[rVV10] GeInSbTe4 [R3m] (remark: doubtful): electronic density of states near the Fermi level (within about 0.2 eV) = 0.639 states/eV per atom
[PBEsol] Si2N2O [Cmc21], -1% uniaxial strain along [001]: atomic volume = 12 A^3/atom; vs measured: unstrained Si2N2O (Cmc21): volume 11.81 Å³/atom (diffraction)
[EAM (force field)] Fe3Co2 [C2/m], +2% biaxial strain in the (010) plane: atomic volume = 12 A^3/atom
[LAK] cubic Mg₄VN₄ [P-43m]: electronic density of states near the Fermi level (within about 0.2 eV) = 0.316 states/eV per atom, spin polarisation in the vicinity of the Fermi level = 100 %, maximum spin magnetic moment on a single atom = 1.126 μB
[PBE] rhombohedral MgBi₂TiO₆ [R-3], (0001)-plane biaxial strain: +0.5%: calculated bandgap = 2.4 eV
[PBEsol] Cd5SSe4 [R3m], +3% biaxial strain in the (001) plane, other dimensions held: average nearest-neighbor distance ⟨d_NN⟩ = 2.647 Å, distance from sulfur to the closest atom in its first coordination shell = 2.561 Å, largest S–ligand distance in the first coordination shell = 2.637 Å
[WC] cubic tantalum mononitride (remark: doubtful: it includes the strain energy of another functional's geometry): E_form = -1.0 eV atom⁻¹; vs measured: TaN (hexagonal): formation enthalpy -251 kJ/mol, or -1.3 eV/atom (298 K)
[PET-OMAD-S (machine-learned potential)] Cd2MgS2Se [P3m1]: Hill shear modulus = 16.07 GPa, E_Hill = 43.93 GPa, single-crystal elastic constant C11 = 81.76 GPa, single-crystal elastic constant C12 = 44.47 GPa, single-crystal elastic constant C13 = 38.81 GPa, single-crystal elastic constant C33 = 87.52 GPa